First-principles data

PBEsol run on InAl3P3As [P3m1] finished: cell volume per atom = 22.2 A^3/atom
r2SCAN run on monoclinic GaSb₄As₅ [Cm] finished: mass per unit volume = 4.404 g/cc, mean nearest-neighbour (NN) spacing = 2.523 angstrom, length of lattice vector a = 15.30 angstrom, cell parameter along the b axis = 3.886 angstrom, c-axis length = 13.68 angstrom, lattice angle β of the conventional cell = 120.3 °
r2SCAN+rVV10 run on BaCaZn2Ge2 [Imm2] finished: formation energy per atom = -0.58 eV/atom
r2SCAN run on orthorhombic ordered Mg₀.₅Zn₀.₅S₀.₂₅Te₀.₇₅ [Pmm2] finished: length of lattice vector a = 4.287 angstrom, cell parameter along the b axis = 8.690 angstrom, c-axis length = 6.089 angstrom, mass per unit volume = 4.350 g/cc, mean nearest-neighbour (NN) spacing = 2.550 angstrom, mean nearest-neighbour (NN) distance of tellurium for a coordination number of 4 = 2.708 angstrom
PBEsol run on tetragonal Au₂CdGeTe₄ [I4̄2m], cell parameters taken from Au₂CdSiTe₄ finished: lowest zone-center optical phonon frequency (negative if imaginary) = 11.11 1/cm
HSE06 run on chalcopyrite zinc silicon phosphide finished: calculated minimum direct energy gap = 2.007 eV [observed: smallest direct gap 2.96 eV (chalcopyrite, 298 K, at Gamma)]
HSE06 run on cubic Mg₃Ca [Pm3̄m] finished: N(E) within ~0.2 eV of EF = 0.500 states/eV per atom
r2SCAN run on zinc-blende MgSe [F-43m], -2.25% biaxial strain in the (110) plane finished: cell volume per atom = 25.6 A^3/atom
HSE06 run on hexagonal tantalum diarsenide [P6₄22] (remark: without LO-TO splitting) finished: highest Γ-point phonon frequency = 221 1/cm [observed: TaAs2 (C2/m): highest zone-centre phonon 286 cm⁻¹ (by Raman scattering, on a single crystal)]
r2SCAN+D3(BJ) run on monoclinic gallium dibromide [C2/m] finished: formation energy per atom = -1.04 eV/atom
vdW-DF3-opt1 run on rhombohedral In₃SnGe₂Sb₃ [R3] finished: N(E) within ~0.4 eV of EF = 0.381 states/eV per atom, ΔE_mix vs. P3m1 InSnSb and P3m1 InGeSb = 6.693 meV/atom
SevenNet-l3i5 (machine-learned potential) run on ScCdGaAl [Pmmm] finished: K0 = 73 GPa
MS0 run on cubic Ca₂Sc₆O [Fm3̄m] finished: formation energy per atom = -0.40 eV/atom
r2SCAN run on monoclinic In₂GaAsPSb [Cm] (remark: doubtful: the gap is so narrow that the bands may be crossed or inverted) finished: calculated minimum direct energy gap = 0.140 eV
SOGGA run on cubic RuCo₂Ga [Fm3̄m] finished: lowest zone-center optical phonon frequency (negative if imaginary) = 183.2 1/cm
PET-OMat-S (machine-learned potential) run on tetragonal Ru₂TiCN₂ [I4/mmm] finished: formation energy per atom = 0.06 eV/atom